Calculated properties

r²SCAN+rVV10 run on PbBi₂S₄ [R3̄m, no. 166] finished: calculated band gap = 1.06 eV
DFT-HSE06 run on YCu₂ScTeSe₃ [Pm, no. 6] finished: calculated band gap = 1.19 eV
DFT-HSE06 run on Na₆SeS₅ [P31m, no. 157] finished: calculated band gap = 1.65 eV
DFT-HSE06 run on Al₄SnO₈ [C2/m, no. 12] finished: calculated band gap = 5.00 eV
DFT-HSE06 run on CS2 [Cmce] finished: calculated band gap = 3.87 eV
r²SCANh run on Cu₁₆B₁₅PS₃₂ [P4̄, no. 81] finished: calculated band gap = 1.40 eV
DFT-HSE06 run on Sb2F3 [R3] finished: calculated band gap = 2.94 eV
DFT-HSE06 run on Ba₁₂Lu₂₂AgScO₄₈ [Pm, no. 6] finished: calculated band gap = 1.55 eV
DFT-HSE06 run on BaAg2SiS4 [I-42m] finished: calculated band gap = 2.05 eV; vs experiment: band gap 2.32 eV (powder, diffuse reflectance)
DFT-HSE06 run on CaMg(O₂)₂ [C2, no. 5] finished: calculated band gap = 5.01 eV
DFT-HSE06 run on La5YTi6Sb6O36 [C2] finished: calculated band gap = 4.74 eV
DFT-HSE06 run on ZnInGeAs3 [Cm] finished: calculated band gap = 0.31 eV
r²SCAN+rVV10 run on Sc₂Hf₅Tl₂Al₂C₄ [P3̄m1, no. 164] finished: calculated band gap = 0.00 eV
DFT-HSE06 run on KCa₂YTe₄ [Cmmm, no. 65] finished: calculated band gap = 2.11 eV
r²SCAN+U run on MnSiAs₂O₆ [P2₁/c, no. 14] finished: calculated band gap = 3.56 eV
DFT-HSE06 run on La3Bi9O16(NO3)4 [Pmm2] finished: calculated band gap = 2.88 eV